crystal & space group & system & lab value & theory & mean atomic volume [Å³ per atom] \\
\hline
orthorhombic MgCoO$_2$ & Pmn2$_1$, #31 & -1% biaxial strain in the (010) plane & - & PET-OMat-S (machine-learned potential) & 12.2 \\
Zr4GeBi7 & Pm & - & - & PET-MAD-S 1.6 (machine-learned potential) & 25.8 \\
Cu15Al4 & P4/mmm & +1.5% biaxial strain in the (001) plane & - & EAM (force field) & 12.5 \\
orthorhombic ReMn$_5$Pt$_2$ & Amm2, #38 & -1.6% uniaxial strain along [001] & - & MACE-MPA-0 (machine-learned potential) & 13.6 \\
MoReTe4 & P-3m1 & - & - & rev-vdW-DF2 & 25.5 \\
CsCl-type CsBr & Pm$\bar{3}$m, #221 & - & - & GGA-PBE & 42.4 \\
MoPb2 & P6422 & -0.75% uniaxial strain along [1-100] & - & LDA & 21.3 \\
Ge & Ia-3 & - & Ge (Fd-3m): volume = 22.63 Å³/atom (diffraction) & GFN1-xTB (tight binding) & 22.6 \\
orthorhombic YAlO$_3$ & Imma, #74 & -0.75% uniaxial strain along [001] & unstrained YAlO3 (P63/mmc): volume = 12.34 Å³/atom (diffraction) & SevenNet-0 (machine-learned potential) & 10.4 \\
orthorhombic Sc$_3$AlN$_4$ & Cmmm, #65 & - & - & RPBE & 11.0 \\
monoclinic HfSn$_3$O$_8$ & C2/m, #12 & +0.8% biaxial strain in the (001) plane & - & SevenNet-l3i5 (machine-learned potential) & 12.7 \\
rock-salt LiCl & - & +1% uniaxial strain along [111] & unstrained LiCl (Fm-3m): volume = 17.00 Å³/atom (diffraction) & BLYP & 17.9 \\
Cd4SSeTe2 & Pm & at 0.5 GPa & - & Stillinger-Weber (force field) & 29.6 \\
hexagonal W$_2$Mo$_3$N$_5$ & P$\bar{6}$m2, #187 & +1.6% biaxial strain in the (0001) plane & - & GGA-PBEsol & 10.2 \\
Mg2Zn3Se2Te3 & R3m & - & - & PET-OMAD-S (machine-learned potential) & 27.4 \\
trigonal MgZn$_3$O$_4$ & P3m1, #156 & -2% uniaxial strain along [0001] & - & GGA-PBE & 12.3 \\